First-principles data

## MnFe2Si [Fm-3m], -1.5% uniaxial strain along [001]
r²SCAN results
magnetization M: 0.8 Bohr magnetons per atom
experiment: unstrained MnFe2Si (Fm-3m): saturation moment per atom = 0.55 μB (polycrystal, 3 K, vibrating sample magnetometry)

## Ti2CrMn2Fe [#12]
r²SCAN results
remark: doubtful
magnetization M: 0.6 Bohr magnetons per atom

## FeIr4 [#166]
HSE03 results
magnetization M: 0.7 Bohr magnetons per atom

## PrTeF [#129]
HSE06 results
magnetization M: 0.7 Bohr magnetons per atom

## CuAgCoBr4 [#82], -1.5% uniaxial strain parallel to [110]
LDA results
magnetization M: 0.4 Bohr magnetons per atom

## EuSnSeTe [R-3m]
r²SCAN results
magnetization M: 1.7 Bohr magnetons per atom

## LaGdCo6B4 [#191]
HSE06 results
magnetization M: 0.8 Bohr magnetons per atom

## Li2ReBr6 [#148]
rVV10 results
remark: not the ground state
magnetization M: 0.3 Bohr magnetons per atom